Crystal; Space group; Case; Functional; Remark; Result; experimental value
monoclinic magnesium tungstate; -; [100]–[010] shear strain: +3.38%; r2SCAN meta-GGA; -; "lowest optical phonon at the zone centre (negative if imaginary) 99.15 cm⁻¹; mean electronic relative permittivity 4.092; long-wavelength refractive index (mean over directions) 2.023"; unstrained MgWO4 (P2/c): refractive index 2.0478 (at 633 nm, middle principal value, prism coupler)
trigonal SSc₂; P-3m1; -; SevenNet-l3i5 (machine-learned potential); -; formation energy -1.21 eV per atom; -
AlScIn2N4; Cm; -; DFT (PBEsol); -; bulk modulus 198 GPa; -
TiCoAl; I4mm; -1.5% uniaxial strain along [001]; DFT (PBEsol); -; volume 13.2 Å³ per atom; -
orthorhombic CoNTi₂; Cmcm; -; r2SCAN meta-GGA; -; volume 11.4 Å³ per atom; -
tetragonal Al₂CaPtZn; I4mm; -; DFT (PBEsol); -; formation energy -0.64 eV per atom; -
cubic yttrium disilicate; Fd-3m; -; r2SCAN meta-GGA; without LO-TO splitting; highest zone-center phonon frequency 773 cm⁻¹; -
orthorhombic Mo₃Rh₅; Amm2; -; PET-MAD-S 1.6 (machine-learned potential); -; "shear modulus (Hill average) 112.3 GPa; Young's modulus (Hill average) 289.6 GPa; Poisson's ratio (Hill average) 0.290; longitudinal speed of sound in a polycrystal 5.705 km/s; transverse speed of sound in a polycrystal 3.104 km/s; elastic Debye temperature 424.8 K"; -
In3GaP4; Pm; -; r2SCANh; -; theoretical smallest direct gap 1.565 eV; In0.75Ga0.25P (P63mc): band gap 1.6 eV (nanostructure, 10 K, photoluminescence assigned to band-to-band emission)
rhombohedral H₃LiMg; R3c; -; DFT (PBEsol); -; static dielectric constant 10.6; -
AgGaP2Se6; C2; -; HSE06+D3(BJ); -; volume 22.5 Å³ per atom; AgGaP2Se6 (P-31c): volume 23.44 Å³/atom (diffraction)
monoclinic SSeZr₄; C2/m; -; r2SCAN meta-GGA; -; theoretical band gap 0.00 eV; -
SrZnO2; R-3m; +1% biaxial strain in the (10-10) plane; SevenNet-0 (machine-learned potential); -; "energy relative to the unstrained cell 1.388 meV/atom; mean in-plane stress, positive in tension 1.118 GPa"; -
SnC; P42/mnm; +0.5% uniaxial strain along [001]; r2SCAN meta-GGA; doubtful; static dielectric constant 12.5; -
monoclinic lutetium orthovanadate; P2/c; -; HSE06 hybrid DFT; -; theoretical band gap 3.32 eV; LuVO4 (I41/amd): band gap 3.79 eV (normal-incidence reflectance maximum)
tetragonal AuHf₄Ir; P4/mmm; under uniaxial strain of +2% in the [001] direction; r2SCAN-L; -; volume 19.7 Å³ per atom; -
tetragonal Ba₂RhRuSi₂; P-4m2; -; HSE06 hybrid DFT; doubtful: it relaxed to a cell whose proportions differ from the given one's by over 8%; theoretical band gap 0.00 eV; -
trigonal Hg₂S₃Se₃Zn₄; P3m1; +2% strain along [0001], no Poisson relaxation; PET-OMAD-S (machine-learned potential); -; "energy relative to the unstrained cell 3.219 meV/atom; uniaxial stress, positive in tension 2.235 GPa"; -
orthorhombic Cs₃S₂Se₂Ta; Fmm2; -; r2SCAN meta-GGA; -; "density 4.210 g/cm³; mean distance to the nearest neighbour 2.764 Å; lattice constant a 10.72 Å; lattice constant b 13.35 Å; lattice constant c 8.835 Å; mean distance from the Cs site to its 6 nearest neighbours 3.652 Å"; -
monoclinic AsMg₂P₃Sn₂; C2; -; DFT (PBEsol); -; "transverse speed of sound in a polycrystal 2.582 km/s; elastic Debye temperature 292.3 K"; -
tetragonal PbTaTi₂; P4/mmm; -; r2SCAN meta-GGA; -; formation energy -0.11 eV per atom; -
BaGe2Br6; C2/m; on the lattice of PbGe2Br6; rVV10; without LO-TO splitting; highest zone-center phonon frequency 173 cm⁻¹; -
monoclinic Ge₂Si₂Ti₃Zr; Pm; -; rMS-RPBEl; doubtful: it includes the strain energy of another functional's geometry; formation energy -0.71 eV per atom; -
hexagonal Au₂TeY₂; P-6m2; -; MACE-MPA-0 (machine-learned potential); -; volume 27.0 Å³ per atom; -
TiRh2Zn; Pmmm; -; HSE06 hybrid DFT; -; volume 13.9 Å³ per atom; -
tetragonal F₄O₂Rb₂Se; I4/mmm; -; MS-PBEl; -; mean electron effective mass 1.28 electron masses; -
tetragonal GaNi₂Ta; P4/mmm; -; PET-OMat-S (machine-learned potential); -; bulk modulus 180 GPa; -
monoclinic S₃SeTi₂; C2/m; fixed Zr₂S₃Se cell; rVV10; without LO-TO splitting; highest zone-center phonon frequency 332 cm⁻¹; -
trigonal Br₃Cs₂Rb; P-3m1; -; DFT (PBEsol); -; volume 44.4 Å³ per atom; -
monoclinic aluminum vanadate; C2/m; -; DFT (PBEsol); -; static dielectric constant 10.4; -
zinc silicate-V; -; -; DFT (PBEsol); -; "lowest optical phonon at the zone centre (negative if imaginary) 81.68 cm⁻¹; mean electronic relative permittivity 3.985; long-wavelength refractive index (mean over directions) 1.996"; refractive index 1.77 (beta (modified spinel), at 589 nm, greatest principal value)
tetragonal S₂TeZn₃; I-4m2; under uniaxial strain of -1.5% in the [001] direction; r2SCAN-L; -; "energy relative to the unstrained cell 2.261 meV/atom; uniaxial stress, positive in tension -0.727 GPa"; -